DFT results

Q: What does DFT (PBEsol) give for In5Al3P4As4 (P1)?
A: The a is 4.114 Å, the lattice parameter b is 9.187 Å and the c-axis lattice parameter is 10.91 Å.

Task: estimate the DFT (PBE) result for a (110)-oriented film of AlAs (about 12 Å thick).
Answer: a 4.056 Å, lattice parameter b 5.736 Å, average nearest-neighbor distance ⟨dNN⟩ 2.464 Å and thickness excluding van der Waals radii 10.60 Å

Task: estimate the r2SCAN+D3(BJ) result for 2H-MoSSe.
Answer: a 3.234 Å and c-axis lattice parameter 12.64 Å

Task: estimate the PBE+D3(BJ) result for demicheleite-(Cl) (BiSCl) (Pnma).
Answer: a 7.776 Å, lattice parameter b 3.988 Å and c-axis lattice parameter 9.778 Å
In the lab, BiSCl (Pnma) shows a = 7.7, b = 4, c = 9.87 Å (diffraction, on the paper's own axes).

Task: estimate the r2SCAN meta-GGA result for Br_Te (next to 1 Ag, 1 Al and 2 Cd) in AgCd2AlTe4 (Pmm2) (1 in 16).
Answer: a 4.649 Å, lattice parameter b 9.134 Å, c-axis lattice parameter 6.330 Å, mean dopant–neighbour distance over the 4 closest atoms 3.134 Å and relative change in volume per atom 1.170 %

Q: What does DFT-LDA give for Bi substituting for Cd in CdCr2S4 (I41/amd) (1 in 4)?
A: The a is 7.148 Å, the c-axis lattice parameter is 10.09 Å, the mean dopant–neighbour distance over the 4 closest atoms is 2.594 Å and the relative change in volume per atom is 2.081 %.

Task: estimate the DFT (PBEsol) result for PtNiSi2 (Pmn2_1).
Answer: a 3.495 Å, lattice parameter b 5.342 Å, c-axis lattice parameter 5.762 Å, mass density 9.570 g/cm³, average nearest-neighbor distance ⟨dNN⟩ 2.345 Å and separation of the closest pair of atoms 2.342 Å

Task: estimate the r2SCAN+rVV10 result for Sb substituting for W (next to 4 S, 2 Te and 2 W) in W4S3Se2Te3 (Pm) (25% Sb).
Answer: a 6.059 Å, lattice parameter b 3.378 Å, c-axis lattice parameter 13.90 Å, mean dopant–neighbour distance over the 8 closest atoms 2.833 Å and relative change in volume per atom 2.703 %

Task: estimate the DFT (PBE) result for F_C (next to 3 Nb and 3 Ti) in Ti3NbAl2C2 (P3m1) (1 in 8).
Answer: a 3.066 Å, c-axis lattice parameter 13.90 Å, mean dopant–neighbour distance over the 6 closest atoms 2.274 Å and relative change in volume per atom 0.088 %

Q: What does PBE+D3(BJ) give for P substituting for Se in MoSeTe (P63mc) (1 in 8)?
A: The a is 3.393 Å, the c-axis lattice parameter is 12.90 Å, the mean dopant–neighbour distance over the 3 closest atoms is 2.407 Å and the relative change in volume per atom is -1.674 %.

Task: estimate the DFT (PBE) result for TaMo (Cmmm).
Answer: a 3.235 Å, lattice parameter b 4.657 Å and c-axis lattice parameter 4.476 Å

Task: estimate the PBE+D3(BJ) result for LaYTe6 (Amm2).
Answer: a 4.329 Å, lattice parameter b 4.327 Å, c-axis lattice parameter 25.67 Å, mass density 6.860 g/cm³, average nearest-neighbor distance ⟨dNN⟩ 3.128 Å and mean layer spacing 12.84 Å

Q: What does DFT (PBE) give for TiSiC2 (P6_3mc)?
A: The a is 3.237 Å, the c-axis lattice parameter is 10.41 Å, the mass density is 3.515 g/cm³, the average nearest-neighbor distance ⟨dNN⟩ is 1.925 Å and the separation of the closest pair of atoms is 1.886 Å.

Q: What does r2SCAN meta-GGA give for Se_Cl in PbFCl-type SrFCl (1 in 8)?
A: The a is 4.140 Å, the c-axis lattice parameter is 7.065 Å, the mean dopant–neighbour distance over the 13 closest atoms is 3.310 Å and the relative change in volume per atom is 1.822 %.

Task: estimate the DFT (PBE) result for GeSi2 (C2/m).
Answer: a 13.04 Å, lattice parameter b 3.941 Å, c-axis lattice parameter 5.559 Å and conventional unit-cell parameter β 115.2 degrees

Q: What does DFT (PBEsol) give for CrMoN2 (P-3m1)?
A: The a is 2.764 Å, the c-axis lattice parameter is 5.348 Å, the mass density is 8.260 g/cm³, the average nearest-neighbor distance ⟨dNN⟩ is 2.051 Å and the avg. distance from Mo to its 6 NNs is 2.147 Å.

Task: estimate the DFT (PBEsol) result for LaOs4As12 (Im-3).
Answer: a 8.542 Å
Experiment gives it a = 8.542 Å (single crystal, 295 K, single-crystal X-ray diffraction).

Task: estimate the DFT (PBEsol) result for W4Ge3Si5 (Amm2).
Answer: a 9.178 Å, lattice parameter b 4.590 Å and c-axis lattice parameter 7.965 Å

Q: What does DFT (PBEsol) give for Hf substituting for Zr in ZrMo2 (I41/amd) (under -0.8% of biaxial strain in the (001) plane, 1 in 8)?
A: The a is 5.282 Å, the c-axis lattice parameter is 7.593 Å, the mean dopant–neighbour distance over the 16 closest atoms is 3.144 Å and the relative change in volume per atom is -0.145 %.

Task: estimate the DFT-LDA result for Se_Br in a sheet of Y2C2IBr (1 in 4).
Answer: a 3.775 Å, lattice parameter b 6.918 Å, thickness excluding van der Waals radii 6.717 Å, mean dopant–neighbour distance over the 3 closest atoms 2.744 Å and change in the in-plane area per atom 0.674 %

Task: estimate the DFT (PBE) result for Sc2In2AlGaN6 (Pmm2).
Answer: a 3.153 Å, lattice parameter b 4.565 Å and c-axis lattice parameter 9.433 Å

Task: estimate the DFT-LDA result for Mg3CdZn2O6 (P3m1).
Answer: a 3.262 Å and c-axis lattice parameter 15.79 Å

Task: estimate the DFT (PBEsol) result for Ag substituting for Fe in FeAl2O4 (I41/amd) (1 in 4).
Answer: a 5.780 Å, c-axis lattice parameter 8.223 Å, mean dopant–neighbour distance over the 4 closest atoms 2.124 Å and relative change in volume per atom 2.317 %

Q: What does DFT (PBE) give for Zn_Si (site 2 of 2) in G-phase V6Ni16Si7 (1 in 7)?
A: The a is 11.09 Å, the mean dopant–neighbour distance over the 8 closest atoms is 2.299 Å and the relative change in volume per atom is 0.886 %.

Q: What does DFT (PBE) give for Si_As in GaAlAsSb (R3m) (under +0.8% of biaxial strain in the (0001) plane (on the ordered crystal's own axes), 1 in 7)?
A: The a is 4.255 Å, the c-axis lattice parameter is 20.69 Å, the mean dopant–neighbour distance over the 4 closest atoms is 2.474 Å and the relative change in volume per atom is 0.234 %.

Task: estimate the DFT (PBEsol) result for Co3Ge2 (P-6m2).
Answer: a 3.883 Å, c-axis lattice parameter 4.803 Å, mass density 8.529 g/cm³, average nearest-neighbor distance ⟨dNN⟩ 2.308 Å and separation of the closest pair of atoms 2.242 Å

Q: What does DFT (PBE) give for HfNbO4 (Pmmn)?
A: The a is 3.574 Å, the lattice parameter b is 3.593 Å, the c-axis lattice parameter is 10.39 Å, the mass density is 8.352 g/cm³, the average nearest-neighbor distance ⟨dNN⟩ is 2.050 Å and the separation of the closest pair of atoms is 2.038 Å.

Q: What does DFT (PBE) give for In4PAs2Sb (Pmm2)?
A: The a is 4.409 Å, the lattice parameter b is 8.852 Å and the c-axis lattice parameter is 6.224 Å.

Task: estimate the DFT (PBEsol) result for Cd_In (site 3 of 3) in In3Ga2Sb5 (R3m) (11.1% Cd).
Answer: a 4.480 Å, c-axis lattice parameter 55.36 Å, mean dopant–neighbour distance over the 4 closest atoms 2.758 Å and relative change in volume per atom -0.474 %

Q: What does DFT (PBE) give for Rb2KScH6 (Fm-3m)?
A: The a is 9.167 Å, the mass density is 2.251 g/cm³, the average nearest-neighbor distance ⟨dNN⟩ is 2.306 Å and the separation of the closest pair of atoms is 1.994 Å.

Task: estimate the DFT (PBEsol) result for Mg substituting for Ga (next to 2 P and 2 Sb) in Ga3PAsSb (Imm2) (1 in 15).
Answer: a 3.982 Å, lattice parameter b 4.093 Å, c-axis lattice parameter 17.50 Å, mean dopant–neighbour distance over the 4 closest atoms 2.620 Å and relative change in volume per atom 0.844 %

Task: estimate the DFT (PBEsol) result for Ge substituting for Cu in NiCu (Pm-3m) (6.25% Ge).
Answer: a 2.789 Å, mean dopant–neighbour distance over the 8 closest atoms 2.384 Å and relative change in volume per atom 0.449 %